Calculations on the (001) surface plane of orthorhombic F4Zr [#67] with r2SCAN+rVV10 yield a surface energy of 0.23 J m-2.

With r2SCAN meta-GGA, we obtain for rhombohedral Mn7Nb2Ta4 [#166] a cell volume per atom of 15.1 A^3/atom.

Calculations on the (103) surface plane of tetragonal La2MoO6 [#121] with r2SCAN meta-GGA yield an IP of 6.65 eV.

With r2SCAN+U+rVV10, we obtain for NiFe2Cl6 [C2/m] a density ρ of 3.36 g/cm³ and a decomposition energy ΔEd (compound minus competing phases) of 3 meV atom⁻¹.

Calculations on triclinic Ag5Nb3 [#2] with r2SCAN meta-GGA yield an E_form of 0.02 eV atom⁻¹.

With DFT (PBEsol), we obtain for the (100) surface plane of cubic Fe4GaS8 [#216] (non-spin-polarized) a surface energy of 0.24 J m-2.

In the lab, CoAs (Cmcm) shows a volume of 13.43 Å³/atom (diffraction). Calculations on CoAs [P63/mmc] with r2SCAN+rVV10 yield a cell volume per atom of 13.4 A^3/atom.

With r2SCAN meta-GGA, we obtain for the (10-14) surface of LiScO2 [R-3m] a surface energy of 0.96 J m-2.

With r2SCAN meta-GGA, we obtain for orthorhombic CMn7 [#25] a density ρ of 6.17 g/cm³, a decomposition energy ΔEd (compound minus competing phases) of 37 meV atom⁻¹, an atomization energy per atom of 3.79 eV atom⁻¹ and a DOS(EF) of 0.49 per eV per atom.

With r2SCAN meta-GGA, we obtain for the (010) surface plane of orthorhombic HfZn3 [#74] a surface energy of 1.58 J m-2.

Calculations on SbI2Cl [P-1] with r2SCAN+rVV10 yield a density ρ of 4.40 g/cm³, a decomposition energy ΔEd (compound minus competing phases) of 34 meV atom⁻¹ and an atomization energy per atom of 2.33 eV atom⁻¹.

With r2SCAN+U, we obtain for triclinic Mn2O5Si [#2] a G of 71 GPa and a Young's modulus (Y) of 181 GPa.

Calculations on WCo4IrB2 [P21/m] with r2SCAN meta-GGA (remark: the magnetic order is undecided) yield a highest magnetic moment on any atom of 1.38 Bohr magnetons, a Js of 0.00 T, an unsigned degree of spin polarisation at EF of 0.00 % and a lowest energy among non-FM spin configurations, referenced to FM of -0.2 meV per magnetic atom.

Calculations on rhombohedral Ga4Ir2Mn [#166] with r2SCAN meta-GGA yield a magnetization M of 0.49 μB per atom.

Calculations on trigonal Al2O4V [#164] with r2SCAN+U yield a cell volume per atom of 9.7 A^3/atom.

Calculations on triclinic Mg2O4Ta [#1] (non-spin-polarized) with r2SCAN meta-GGA yield an E_form of -2.91 eV atom⁻¹.